LiCa2IO6 (R-3) by r2SCAN => net magnetic moment 0.00 μB/atom
ThHfN$_2$F$_2$ (No. 4) by HSE06 => volume 15.6 Å³/atom
GaAsO$_4$ (No. 109) by HSE06 => volume 9.5 Å³/atom; vs experiment: GaAsO4 (P3121): volume 13.63 Å³/atom (293 K, diffraction)
thallium bismuth sulfide TlBiS$_2$ (No. 194) by HSE06 => calculated band gap 1.04 eV; vs experiment: TlBiS2 (R-3m): band gap 0.4 eV
lanthanum beryllium boride LaBeB (No. 187) by r2SCAN => largest atomic moment 0.16 μB, magnetisation 0.03 T, size of the spin polarisation at Fermi level 52 %, lead of parallel spins over the best other order 27 meV per magnetic atom
CaGa$_2$AsH$_2$ (No. 1) by G0W0 with spin-orbit coupling => calculated band gap 1.66 eV
tantalum sulfide TaS (No. 187) by anisotropic Eliashberg theory in PBEsol => superconducting temperature by anisotropic Eliashberg theory 8.0 K
rhenium aluminum silicide Re$_2$AlSi$_2$ (No. 139) by r2SCAN => formation energy -0.41 eV/atom
La$_2$MgSi$_2$Te$_2$ (No. 156) by r2SCAN => net magnetic moment 0.00 μB/atom
potassium sodium chloride KNaCl$_2$ (No. 74) by r2SCAN => electronic permittivity 2.35
KSrGaH6 (F-43m) by r²SCAN+rVV10 => density 2.41 g/cm³, energy above competing phases 252 meV/atom, cohesive energy 2.36 eV/atom
Hf$_2$TiGeO$_8$ (No. 82) by r²SCAN+rVV10 => formation energy -3.27 eV/atom
irarsite (IrAsS) (No. 198), temperature: 300 by PBEsol => lattice thermal conductivity in its best direction at 300 K by the Boltzmann equation in PBEsol 39.92 W/(m K), lattice thermal conductivity in its worst direction at 300 K by the Boltzmann equation in PBEsol 39.92 W/(m K), ratio of the best direction's lattice thermal conductivity to the worst's at 300 K by the Boltzmann equation in PBEsol 1.00, mean lattice thermal conductivity with one isotope of each element at 300 K by the Boltzmann equation in PBEsol 40.40 W/(m K), mean width of the phonons, as a share of their frequency, at 300 K by the Boltzmann equation in PBEsol 0.2 %, free path beyond which half of the heat is carried at 300 K by the Boltzmann equation in PBEsol 203.1 nm
SbSeBr (No. 156) by r²SCAN+rVV10 with independent particles and r²SCAN+rVV10's gap, where absorption reaches 1 per μm (remark: by direct transitions alone, 0.11 eV above the indirect gap) => photon energy at which absorption reaches 1 per μm 1.19 eV
titanium indium hydride Ti$_9$In$_3$H$_2$ (No. 166) by r2SCAN => largest atomic moment 0.04 μB, magnetisation 0.03 T, size of the spin polarisation at Fermi level 7 %
RbYS2 (R-3m) by HSE06 => calculated least direct gap 3.99 eV